- K₂Pt₄Se₃S₃ (space group Cm): RPBE calculated maximum gap around the Fermi energy 1.100 eV, calculated energy gap between occupied and unoccupied states 1.100 eV
- WMoS₄ (space group Pmmn), Al replacing Mo (Al_Mo), Al doping level: 12.5%: B3LYP (remark: doubtful) calculated maximum gap around the Fermi energy 0.816 eV, calculated energy gap between occupied and unoccupied states 0.816 eV; vs observed: undoped WMoS4 (alloy, P63/mmc): band gap 1.4 eV (photoluminescence at ambient conditions)
- clinopyroxene CaFeSi₂O₆, N replacing O (N_O) (site 1 of 3), N doping level: 8.33%: PBE+U (remark: doubtful) calculated maximum gap around the Fermi energy 1.132 eV
- Al₄SnO₈ (space group C2/m): revPBE calculated maximum gap around the Fermi energy 3.680 eV, calculated energy gap between occupied and unoccupied states 3.680 eV